compound & space group & case & method & remark & result & experimental value \\
\hline
tetragonal Ti$_3$VCN$_3$ & P4mm, No. 99 & - & PBEsol & - & density of states within about 0.2 eV of the Fermi energy 0.471 states/eV per atom; VRH shear modulus G 198.9 GPa; Young's modulus (Voigt–Reuss–Hill average) 488.5 GPa; stiffness matrix element C11 548.0 GPa; stiffness matrix element C12 210.6 GPa; stiffness matrix element C13 134.5 GPa & - \\
tetragonal RuCuTi$_2$ & P4/mmm, No. 123 & - & PBE+D2 & - & density of states within about 0.2 eV of the Fermi energy 0.953 states/eV per atom; ⟨v$_F$⟩ 2.700 10⁵ m/s & - \\
cubic Li & Im$\bar{3}$m, No. 229 & -0.8% biaxial strain in the (001) plane & WC & - & density of states within about 0.2 eV of the Fermi energy 0.479 states/eV per atom; ⟨v$_F$⟩ 8.414 10⁵ m/s; polarization-averaged intraband plasma energy 6.728 eV; unscreened plasma energy in the basal plane 6.736 eV; ħω_p,c 6.713 eV; ρ$_{0λ}$ averaged over transport directions 9.433 10⁻¹⁶ Ω m² & unstrained Li (Im-3m): plasma energy 6.4 eV (Drude fit to optical data), plasma energy 6.4 eV (by fitting optical data) \\
Cu3Au-type Ag$_3$Au & - & - & r2SCAN & doubtful & density of states within about 0.2 eV of the Fermi energy 0.293 states/eV per atom; ⟨v$_F$⟩ 10.95 10⁵ m/s & - \\
cubic SrIr$_2$ & Fd$\bar{3}$m, No. 227 & +3% biaxial strain in the (001) plane & rVV10 & - & density of states within about 0.2 eV of the Fermi energy 1.066 states/eV per atom & - \\
omega-phase Ti & - & - & PW91 & - & density of states within about 0.2 eV of the Fermi energy 0.964 states/eV per atom; ⟨v$_F$⟩ 2.333 10⁵ m/s & - \\
Pt & - & - & r2SCAN & - & density of states within about 0.2 eV of the Fermi energy 1.742 states/eV per atom; ⟨v$_F$⟩ 4.294 10⁵ m/s; polarization-averaged intraband plasma energy 8.846 eV; ρ$_{0λ}$ averaged over transport directions 3.605 10⁻¹⁶ Ω m² & plasma energy 6.6 eV (300 K, infrared Drude fit) \\
beta-CoAl & - & +2.25% uniaxial strain along [110], other dimensions held & PBE & - & density of states within about 0.2 eV of the Fermi energy 0.440 states/eV per atom; strain energy per atom 6.389 meV atom⁻¹; uniaxial stress (tension positive) 7.561 GPa & - \\
AlB2-type ScB2 & P6/mmm & +0.8% biaxial strain in the (10-10) plane & r2SCAN & - & density of states within about 0.2 eV of the Fermi energy 0.285 states/eV per atom; ⟨v$_F$⟩ 6.262 10⁵ m/s; polarization-averaged intraband plasma energy 5.522 eV; ρ$_{0λ}$ averaged over transport directions 10.71 10⁻¹⁶ Ω m²; strain energy per atom 2.010 meV atom⁻¹; mean in-plane stress σ$_∥$ (positive = tensile) 3.948 GPa & - \\
cubic NiSi$_2$ & Fm$\bar{3}$m, No. 225 & +4.5% shear strain between [001] and [110] & LDA & - & density of states within about 0.2 eV of the Fermi energy 0.301 states/eV per atom; ⟨v$_F$⟩ 6.418 10⁵ m/s & - \\
Ag & Fm-3m & - & PBE & - & density of states within about 0.2 eV of the Fermi energy 0.274 states/eV per atom; ⟨v$_F$⟩ 13.95 10⁵ m/s; polarization-averaged intraband plasma energy 8.990 eV; ρ$_{0λ}$ averaged over transport directions 8.664 10⁻¹⁶ Ω m² & plasma energy 9 eV \\
IrO2 & P42/mnm & - & PBEsol+SOC & - & density of states within about 0.2 eV of the Fermi energy 0.459 states/eV per atom & - \\
tetragonal BaAu$_2$S$_2$ & I4/mmm, No. 139 & - & LDA & - & density of states within about 0.2 eV of the Fermi energy 0.047 states/eV per atom & - \\
D022 TiAl$_3$ & - & +1% uniaxial strain along [110] & PBE & - & density of states within about 0.2 eV of the Fermi energy 0.461 states/eV per atom; ⟨v$_F$⟩ 4.444 10⁵ m/s; strain energy per atom 1.053 meV atom⁻¹; uniaxial stress (tension positive) 2.455 GPa & - \\
B2 TiRu & Pm$\bar{3}$m, No. 221 & +1% biaxial strain in the (001) plane & PBE & - & density of states within about 0.2 eV of the Fermi energy 0.270 states/eV per atom; ⟨v$_F$⟩ 6.495 10⁵ m/s; polarization-averaged intraband plasma energy 4.875 eV; unscreened plasma energy in the basal plane 4.859 eV; ħω_p,c 4.908 eV; ρ$_{0λ}$ averaged over transport directions 14.82 10⁻¹⁶ Ω m² & - \\
B2 MgAg & Pm-3m & - & PBE+D3(BJ) & - & density of states within about 0.2 eV of the Fermi energy 0.277 states/eV per atom; ⟨v$_F$⟩ 12.77 10⁵ m/s; polarization-averaged intraband plasma energy 8.573 eV; ρ$_{0λ}$ averaged over transport directions 9.023 10⁻¹⁶ Ω m² & - \\
tetragonal TiAg$_3$ & I4/mmm, No. 139 & - & LAK & - & density of states within about 0.2 eV of the Fermi energy 0.499 states/eV per atom; ⟨v$_F$⟩ 3.922 10⁵ m/s; degree of spin polarisation around E$_F$ 12.02 %; largest atomic spin magnetic moment 0.680 μB & - \\
monoclinic WAs$_2$ & C2/m, No. 12 & on the lattice of NbAs2 & LDA & - & density of states within about 0.2 eV of the Fermi energy 0.434 states/eV per atom & - \\
WC-type TaN & - & +2.25% uniaxial strain along [1-100] & PBEsol & - & density of states within about 0.2 eV of the Fermi energy 0.031 states/eV per atom; strain energy per atom 9.511 meV atom⁻¹; uniaxial stress (tension positive) 12.76 GPa & - \\
CsCl-type MgPd & Pm$\bar{3}$m, No. 221 & +2% biaxial strain in the (001) plane, other dimensions held & MS2 & - & density of states within about 0.2 eV of the Fermi energy 0.429 states/eV per atom; mean in-plane stress σ$_∥$ (positive = tensile) 3.255 GPa & - \\
MoTiC2 & P-3m1 & - & PW91 & - & density of states within about 0.2 eV of the Fermi energy 0.495 states/eV per atom; ⟨v$_F$⟩ 3.109 10⁵ m/s & - \\
TaW2Nb & Pmmm & on the lattice of TaW2Mo & PBEsol & - & density of states within about 0.2 eV of the Fermi energy 0.619 states/eV per atom; ⟨v$_F$⟩ 7.344 10⁵ m/s & - \\
trigonal TaNbSi & P3m1, No. 156 & - & PW91 & - & density of states within about 0.2 eV of the Fermi energy 0.491 states/eV per atom; ⟨v$_F$⟩ 5.259 10⁵ m/s; polarization-averaged intraband plasma energy 4.826 eV; unscreened plasma energy in the basal plane 5.113 eV; ħω_p,c 4.195 eV; ρ$_{0λ}$ averaged over transport directions 13.04 10⁻¹⁶ Ω m² & - \\
tetragonal CaNi$_2$Si$_2$ & I4/mmm, No. 139 & - & WC & - & density of states within about 0.2 eV of the Fermi energy 0.580 states/eV per atom & - \\